Simulation summary

| Compound | Symmetry | measured | Theory | Calculated band gap Eg [eV] |
|---|---|---|---|---|
| Lu2O4Zn | Fddd | - | DFT-r2SCAN | 3.00 |
| O5Pd2S | P-1 | - | r2SCAN+rVV10 | 0.61 |
| NaScTe2 | R-3m | band gap 1.2 eV (powder, optical absorption) | r2SCAN+rVV10 | 0.95 |
| B2MgO4 | C2/c | - | DFT-HSE06 | 7.65 |
| CsFeMoO5 | P21 | - | DFT-HSE06 | 4.13 |
| Na5MnOF5 | R3m | - | r2SCAN+U | 2.47 |
| CaLa2Se6Zr | C2/c | - | r2SCAN+rVV10 | 1.63 |
| Cu3O3Y | R-3c | - | DFT-r2SCAN | 2.13 |